DFT results

Formula; Symmetry; Theory; Remark; Result; measured
cubic MgTiRhGa; F-43m; TPSSh; -; theoretical smallest direct gap 1.758 eV; -
orthorhombic barium bromoiodide; Pnma; r2SCAN+D3(BJ); -; theoretical smallest direct gap 3.941 eV; optical gap = 5.35 eV (exciton peak in VUV luminescence excitation spectrum)
trigonal MgYZnGe2; P3m1; MACE-MPA-0 (machine-learned potential); without LO-TO splitting; maximum zone-center phonon frequency (no LO-TO splitting) 250 1/cm; -
rhombohedral AuCNS; R3m; PBEsol; -; volume per atom 20.6 Å^3/atom; -